Bi5Ti3Cs (#191) / r²SCAN+rVV10, corrected for spin-orbit coupling / ΔE_f: -0.38 eV atom⁻¹
spinel cadmium chromium selenide (#227) / HSEsol / ΔE_f: -0.87 eV atom⁻¹
antifluorite potassium oxide / PBE / ΔE_f: -1.01 eV atom⁻¹ [measured: formation enthalpy = -86.4 kcal/mol (anti-fluorite, 298 K)]
CeNaP2Se6 (#14) / BLYP / ΔE_f: -0.76 eV atom⁻¹
C15 Ir2Sc / HSE06, corrected for spin-orbit coupling / ΔE_f: -0.83 eV atom⁻¹ [measured: formation enthalpy = -199 kJ/mol (by direct synthesis calorimetry)]
ytterbium(II) chloride (YbCl2) (#61) / r²SCAN-L / ΔE_f: -2.51 eV atom⁻¹ [measured: formation enthalpy = -191.1 kcal/mol (298 K)]
1T-chromium ditelluride / BLYP / ΔE_f: -0.18 eV atom⁻¹
scheelite-type potassium periodate / LDA / ΔE_f: -0.93 eV atom⁻¹ [measured: formation enthalpy = -0.807 eV/atom (298 K)]
Sn3ZnCs2Se8 (#19) / optB86b-vdW / ΔE_f: -0.68 eV atom⁻¹
neodymium(III) telluride (Nd2Te3) (#62) / HSE06+D3 / ΔE_f: -1.78 eV atom⁻¹ [measured: Nd2Te3 (phase not stated): formation enthalpy = -190 kcal/mol (298 K)]
potassium hydroxide (KOH) (#14) / MACE-MPA-0 (a learned potential that was trained on PBE), at its own relaxed structure and not DFT's / ΔE_f: -1.30 eV atom⁻¹ [measured: KOH (P21/m): formation enthalpy = -424.7 kJ/mol (298 K)]
orthorhombic dicalcium germanide / revTPSS / ΔE_f: -0.68 eV atom⁻¹